Simulation summary

crystal  space group  case  method  remark  result  measured
Al3AsSb2  No. 156  -  PET-OMat-S (machine-learned potential)  -  volume 28 Å³ per atom  -
ordered Ga0.5Al0.5P0.875Sb0.125  No. 6  -  PET-MAD-S 1.6 (machine-learned potential)  -  volume 21 Å³ per atom  -
ordered Zn0.5Hg0.5Se0.5Te0.5  No. 160  ε_biax = -4.5% in the (10-10) plane  PET-MAD-S 1.6 (machine-learned potential)  -  energy relative to the unstrained cell 28.14 meV/atom; mean in-plane stress, positive in tension -3.431 GPa  -
TiNbO4  I-4m2  -  MACE-MPA-0 (machine-learned potential)  -  volume 13 Å³ per atom  -
Cd6S5Se  P3m1  +1.6% biaxial strain in the (10-10) plane  MACE-MPA-0 (machine-learned potential)  -  energy relative to the unstrained cell 2.919 meV/atom; mean in-plane stress, positive in tension 1.087 GPa  -
ordered Ba0.5Sr0.5TiO3  No. 25  [100] axis strained uniaxially by +0.75%  vdW-DF-cx  -  mean electron mass 0.57 electron masses  -
titanium niobium vanadium nitride TiNbV2N4  No. 156  -  LDA  -  energy of formation -1.6 eV per atom  -
Y3Co6NiC2  P63/mmc  -  PBE  -  net moment 0.0 μB per atom  -
ordered Hf0.5Ti0.5S2  No. 59  -  PBEsol  -  mean electron mass 1.28 electron masses  -
AlB2P2As  No. 119  -  PET-OMAD-S (machine-learned potential)  -  lowest optical phonon at the zone centre (negative if imaginary) 144.6 cm⁻¹  -
lutetium tantalum oxide LuTa3O9  No. 11  ε_biax = -0.75% in the (100) plane  PBEsol  -  energy relative to the unstrained cell 1.503 meV/atom; mean in-plane stress, positive in tension -2.345 GPa  -
WC-type niobium nitride  -  +3.6% [1-100]/[11-20] shear strain  optB88-vdW  -  density of states within about 0.2 eV of the Fermi level 0.112 states/eV per atom; energy relative to the unstrained cell 8.065 meV/atom; shear stress 6.627 GPa  -
ordered Cd0.5Zn0.5S0.5Se0.5  No. 156  ε_biax = +0.75% in the (0001) plane  PBEsol+D3(BJ)  -  theoretical band gap 0.7 eV  Cd0.5Zn0.5S0.5Se0.5 (wurtzite, P63mc): band gap 2.43 eV (film, 300 K, optical transmission)
hafnium niobium carbide HfNbC2  No. 187  -  PET-OMat-S (machine-learned potential)  without LO-TO splitting  top optical phonon 649 cm⁻¹  -
polar orthorhombic hafnium oxide  No. 29  -3.6% biaxial strain parallel to (001), zero out-of-plane strain  PBEsol  -  energy relative to the unstrained cell 54.32 meV/atom; mean in-plane stress, positive in tension -24.25 GPa  -
BiSbGa2Te6  -  sheet  LDA  doubtful  ionization potential 5.0 eV  -
ordered CdS0.4Se0.4Te0.2  No. 119  pressure: 1 GPa  PBEsol  -  change in volume -1.792 %  -
AlWMo intermetallic  No. 107  -  PET-OMat-S (machine-learned potential)  -  elastic constant C44 83.62 GPa; Poisson's ratio (Hill average) 0.315; longitudinal speed of sound in a polycrystal 5.245 km/s; transverse speed of sound in a polycrystal 2.727 km/s; elastic Debye temperature 362.8 K  -
wurtzite indium nitride  No. 186  -  PBEsol  doubtful  shear modulus (Hill average) 52.79 GPa; Young's modulus (Hill average) 140.1 GPa; elastic constant C11 212.5 GPa; elastic constant C12 107.9 GPa; elastic constant C13 88.40 GPa; elastic constant C33 221.6 GPa  C12 104 GPa (298 K); InN (P63mc): C11 225 GPa (film, grazing-incidence inelastic x-ray scattering), C13 108 GPa (film, grazing-incidence inelastic x-ray scattering), C33 265 GPa (film, grazing-incidence inelastic x-ray scattering)
rubidium lutetium silver iodide Rb2LuAgI6  No. 225  -  PBEsol  -  energy of formation -1.3 eV per atom  -
BaPbGe2O6  P4/mmm  -  MACE-MPA-0 (machine-learned potential)  -  volume 12 Å³ per atom  -
aluminum arsenate  No. 152  -  MACE-MPA-0 (machine-learned potential)  -  energy of formation -2.2 eV per atom  formation enthalpy -1431.1 kJ/mol (298.15 K)
ordered Hg0.5Zn0.5S0.5Se0.5  No. 160  [0001] axis strained uniaxially by -1%  PBEsol  -  energy relative to the unstrained cell 0.681 meV/atom; uniaxial stress, positive in tension -0.802 GPa  -
CuZnO2  P3m1  -  MACE-MPA-0 (machine-learned potential)  without LO-TO splitting  top optical phonon 498 cm⁻¹  -
AuCoIn intermetallic  No. 194  -  PBE  -  density of states within about 0.2 eV of the Fermi level 0.962 states/eV per atom; spin polarisation near the Fermi level -49.49 %; largest spin moment on one atom 0.799 μB  -
vanadium hafnium silicide V2HfSi  No. 225  [001] axis strained uniaxially by +3%  PBEsol  doubtful  theoretical band gap 0.0 eV  -
alpha-lithium oxide  -  ε_biax = -2% in the (111) plane  PET-MAD-S 1.6 (machine-learned potential)  -  energy relative to the unstrained cell 4.416 meV/atom; mean in-plane stress, positive in tension -4.540 GPa  -
CoPdCu  P3m1  -  LDA  -  net moment 0.6 μB per atom  -
potassium yttrium palladium oxide KYPdO3  No. 44  -  PBEsol  -  mean electron mass 0.47 electron masses  -
gallium aluminum antimonide GaAl2Sb3  No. 156  -  PBE  -  theoretical smallest direct gap 0.392 eV  -
scandium yttrium nitride Sc4YN5  No. 71  -  r2SCAN+rVV10  doubtful  mean electron mass 0.22 electron masses  -
Ag2NiSn intermetallic  No. 59  -  PBE  -  density of states within about 0.2 eV of the Fermi level 0.409 states/eV per atom  -